Rb4GeP4Se12 (space group Pca21, no. 29) by HSE06 -> calculated direct gap E_g^dir 2.51 eV
Cs2CuNbSe4 (space group Fddd), on the r2SCAN+rVV10 structure by HLE17 -> calculated direct gap E_g^dir 2.13 eV
Rh2S3 (space group Pbcn, no. 60) by r²SCAN0 -> calculated direct gap E_g^dir 1.95 eV; vs measured: band gap = 0.8 eV (orthorhombic, thermal gap)
KV2O13I3 (space group Ima2, no. 46) by HSE06 -> calculated direct gap E_g^dir 2.94 eV
monoclinic GaTlSe2 (space group C2/c, no. 15), structure from r2SCAN with the rVV10 vdW correction by r²SCANh -> calculated direct gap E_g^dir 2.10 eV
orthorhombic TiYO3 by MS2 -> calculated direct gap E_g^dir 0.56 eV; vs measured: band gap = 1.0 eV (perovskite, Mott insulator)
sulvanite-type NbCu3Se4, r2SCAN-optimized structure by an optimally tuned hybrid with spin-orbit coupling -> calculated direct gap E_g^dir 3.00 eV; vs measured: smallest direct gap = 2.45 eV (powder, optical absorption)
roquesite (InCuS2) by PBE0 -> calculated direct gap E_g^dir 1.94 eV; vs measured: band gap = 1.5 eV (chalcopyrite, 298 K)
Sn3NaK3Se8 (space group P4/nbm, no. 125), structure from r2SCAN with the rVV10 vdW correction by G0W0@r²SCAN -> calculated direct gap E_g^dir 2.95 eV
HfCs2F6 (space group P-3m1, no. 164) by B3LYP -> calculated direct gap E_g^dir 9.45 eV
Ag2GeS3 (space group Cmc21, no. 36), r2SCAN-optimized structure by HISS -> calculated direct gap E_g^dir 2.30 eV; vs measured: smallest direct gap = 2.13 eV (powder, UV-vis diffuse reflectance)
Tl2Te3 (space group Cc, no. 9) by BEEF-vdW -> calculated direct gap E_g^dir 0.73 eV; vs measured: Tl2Te3 (C2/c): band gap = 0.7 eV
rhombohedral Zn2GeO4, r2SCAN-optimized structure by G0W0@r²SCAN -> calculated direct gap E_g^dir 4.88 eV; vs measured: band gap = 4.68 eV
Ga4Bi2O9 (space group Pbam, no. 55) by HSE06+D3 -> calculated direct gap E_g^dir 4.30 eV; vs measured: band gap = 2.75 eV (powder)
CsGeB3O7 (space group Pna21, no. 33) by r²SCAN0 -> calculated direct gap E_g^dir 7.98 eV; vs measured: band gap = 5.76 eV
tetragonal TlSe by B3LYP -> calculated direct gap E_g^dir 1.97 eV; vs measured: smallest direct gap = 1.05 eV (along c, polarised optical measurement)
P2Se5 (space group P21/c, no. 14), structure from r2SCAN with the rVV10 vdW correction by B3LYP (remark: it relaxed far from the starting structure) -> calculated direct gap E_g^dir 2.38 eV
anosovite-type Ta3N5, r2SCAN-optimized structure by r²SCAN0 -> calculated direct gap E_g^dir 3.41 eV
Cu3Bi6S10I (space group Pnma, no. 62) by HSE06+D3 -> calculated direct gap E_g^dir 1.46 eV
Sn4Ba8S15 (space group Pca21, no. 29) by r²SCAN+rVV10 -> calculated direct gap E_g^dir 2.36 eV; vs measured: band gap = 2.31 eV (orthorhombic)
α-Mg3Sb2 by r²SCAN0 -> calculated direct gap E_g^dir 2.75 eV
beta-Nb3Br8 by r²SCAN+D4 -> calculated direct gap E_g^dir 0.65 eV; vs measured: optical gap = 0.37 eV (layer-dimerized low-temperature phase, single crystal, FTIR transmission spectroscopy)
defect chalcopyrite Ga2HgS4 by LAK -> calculated direct gap E_g^dir 2.21 eV; vs measured: smallest direct gap = 2.84 eV (thiogallate, 300 K, optical)
Li4GeS4 (space group Pnma), on the r2SCAN structure by r²SCAN0 -> calculated direct gap E_g^dir 4.62 eV; vs measured: band gap = 4.13 eV (orthorhombic)